{"compound": "CdI2-type MgCl₂", "method": "rev-vdW-DF2", "average volume per atom [A^3/atom]": 22.1, "observed": "volume = 22.68 Å³/atom (diffraction)"}
{"compound": "MoSSe", "space_group": "P3̄m1", "system": "two-dimensional crystal, 4-layer-thick film", "method": "revPBE", "E_vac − E_VBM [eV]": 5.19}
{"compound": "Ag₂CuAl", "space_group": "P3m1", "system": "(112̄0) face, 5.7-Å-thick slab", "method": "DFT-PBE", "remark": "doubtful: it includes the strain energy of another functional's geometry", "surface energy σ [J/m^2]": 1.05}
{"compound": "HfSnO₄", "space_group": "Cmmm", "system": "(010) face, 10.2-Å-thick slab", "method": "DFT-PBEsol", "EA [eV]": 5.65}